Computed values

Calculations on B2 YRh [Pm-3m] with PET-MAD-S 1.6 (machine-learned potential) yield an energy of formation of -0.91 eV per atom. Experiment gives it a formation enthalpy of -152.2 kJ/mol, or -0.7887 eV/atom (powder, direct synthesis calorimetry at 1473 K).
Calculations on the tantalum niobium chromium nitride Ta2NbCr3N6 [P31m] with optB86b-vdW (remark: doubtful: it includes the strain energy of another functional's geometry) yield an energy of formation of -0.69 eV per atom.
With vdW-DF2, we obtain for M'-type yttrium orthotantalate (remark: doubtful: it includes the strain energy of another functional's geometry) an energy of formation of -3.63 eV per atom. In the lab, YTaO4 (P2/c) shows a formation enthalpy of -2067 kJ/mol (M' monoclinic, powder, 298 K, oxide melt solution calorimetry with literature oxide enthalpies).
Calculations on Sr4Fe2NiPtO12 [I4/mmm] with PBE yield an energy of formation of -1.72 eV per atom.
Calculations on VB (vanadium monoboride) [Fm-3m] with PET-MAD-S 1.6 (machine-learned potential) yield an energy of formation of -0.42 eV per atom. As measured, VB (Cmcm) has a formation enthalpy of -33.1 kcal/mol (298 K).
With r2SCAN, we obtain for Pd6BiSb3Se4 [Cm] (remark: doubtful: it includes the strain energy of another functional's geometry) an energy of formation of -0.38 eV per atom.
Calculations on BaSi (barium monosilicide) [Cmcm] with PBE (remark: doubtful: it includes the strain energy of another functional's geometry) yield an energy of formation of -0.43 eV per atom. As measured, it has a formation enthalpy of -100.2 kJ/mol (powder, Knudsen effusion vapour pressures).
With PBE, we obtain for the palladium cobalt silicide PdCo3Si8 [Cmmm] (remark: doubtful: it includes the strain energy of another functional's geometry) an energy of formation of -0.39 eV per atom.
Calculations on 2H-CuScO2 [P63/mmc] with PBE (remark: doubtful: it includes the strain energy of another functional's geometry) yield an energy of formation of -2.37 eV per atom.
With LAK, we obtain for Li6GeMoO8 [P2] (remark: doubtful: it includes the strain energy of another functional's geometry) an energy of formation of -2.28 eV per atom.
With PBE, we obtain for the barium titanium tin oxide Ba2TiSnO6 [P4/mmm] an energy of formation of -2.61 eV per atom.
With PBEsol, we obtain for the cesium niobium tungsten oxide CsNbWO6 [Imma] an energy of formation of -2.49 eV per atom.
With MACE-MPA-0 (machine-learned potential), we obtain for the scandium indium oxide ScInO3 [R32] an energy of formation of -2.68 eV per atom.
With SevenNet-l3i5 (machine-learned potential), we obtain for CoAl6 intermetallic [I4/mmm] an energy of formation of -0.21 eV per atom.
Calculations on Li2Sn5 [P4/mbm] with PBEsol yield an energy of formation of -0.24 eV per atom.
With MACE-MPA-0 (machine-learned potential), we obtain for the yttrium scandium indium nitride Y3Sc2InN6 [Cm] an energy of formation of -1.44 eV per atom.